First-principles data

We ran vdW-DF-cx on orthorhombic AgZn5 (Cmmm, #65) and found that its density of states within about 0.2 eV of the Fermi level is 0.283 states/eV per atom.

When a freestanding sheet of ordered W0.5Mo0.5S1.5Se0.5 (in-plane uniaxial ε = -2%, ⊥ shortest lattice translation) is calculated with mTASK (remark: doubtful), the ionization potential is 5.81 eV.

We ran MACE-MPA-0 (machine-learned potential) on monoclinic HfZr2N3 (P21/m, #11) and found that its volume is 12.0 Å³ per atom.

We ran r2SCAN meta-GGA on monoclinic NaSeO2F (P21/m, #11) and found that its volume is 14.8 Å³ per atom.

When stannite Cu2ZnSnS4 is calculated with r²SCAN+D3(BJ), the calculated band gap is 0.43 eV.

We ran HSE06 hybrid DFT on trigonal ZrPt2Se4Te2 (P3m1, #156) and found that its calculated band gap is 0.00 eV.

When monoclinic Rb3TaSeTe3 (Cm, #8) (Cm ordering, 47% unlike pairs) is calculated with r2SCAN meta-GGA, the volume is 42.0 Å³ per atom.

When orthorhombic Mg3YLu2Rh2Au (Amm2, #38) is calculated with DFT-LDA, the density of states within about 0.2 eV of the Fermi level is 0.585 states/eV per atom.

We ran PET-OMat-S (machine-learned potential) on scheelite-type YVO4 (biaxially strained by +1.2% in the (100) plane) and found that its volume is 12.3 Å³ per atom. Measurements on unstrained YVO4 (I41/amd) find a volume of 13.28 Å³/atom (diffraction).

When triclinic Ga4Al3As7 (P1, #1) is calculated with GFN1-xTB (tight binding), the bulk modulus is 61 GPa.

When rhombohedral LiAlSe2 (R3m, #160) is calculated with SevenNet-0 (machine-learned potential), the shear modulus (Hill average) is 15.49 GPa, the Young's modulus (Hill average) is 40.05 GPa, the elastic constant C11 is 66.68 GPa, the elastic constant C12 is 32.01 GPa, the elastic constant C13 is 14.11 GPa and the elastic constant C33 is 46.53 GPa.

We ran DFT-LDA on Li2HPS4 (P1) and found that its hole mass (harmonic mean over directions) is 1.352 m_e.